Within rev-vdW-DF2, orthorhombic GaInS₃ (Cmc2₁) ((010) in-plane biaxial strain of -2.4%) is found to have a volume of 21.9 Å³/atom.
rhombohedral BiMg₂SbO₆ (R3̄) was studied in PBEsol, where its volume equals 12.7 Å³/atom.
As measured, Ni2Pu (Fd-3m) has a volume of 15.29 Å³/atom (diffraction). MgCu2-type Ni₂Pu was studied in HSEsol, where its volume equals 14.7 Å³/atom.
As measured, Li2BaSi (Pmmn) has a volume of 25.00 Å³/atom (diffraction). Within PET-OMAD-S (machine-learned potential), hexagonal Li₂BaSi (P6₃/mmc) is found to have a volume of 23.8 Å³/atom.
LaYCu2O4 (P-3m1) was studied in PBEsol, where its volume equals 16.4 Å³/atom.
orthorhombic Hf₅C₄P (Immm) was studied in HISS, where its volume equals 13.5 Å³/atom.
Within r2SCAN+D3(BJ), trigonal Sn₃Hf₂S₂Se₈ (P3m1) ((0001) in-plane biaxial strain of +4.5%) is found to have a volume of 26.6 Å³/atom.
GaAlB2As4 (Amm2) was studied in HSE06, where its volume equals 17.9 Å³/atom.
tetragonal PbFeBa₂S₆ (P4/mmm) was studied in r2SCAN, where its volume equals 25.1 Å³/atom.
orthorhombic PtTaSi (Pnma) ((001) in-plane biaxial strain of +1.5%) was studied in r2SCAN, where its volume equals 15.3 Å³/atom.
orthorhombic CoGe₂ (Cmce) (-1% uniaxial strain parallel to [100]) was studied in PBEsol, where its volume equals 14.0 Å³/atom.
rhombohedral CsS₃F (R3m) was studied in LAK, where its volume equals 35.7 Å³/atom.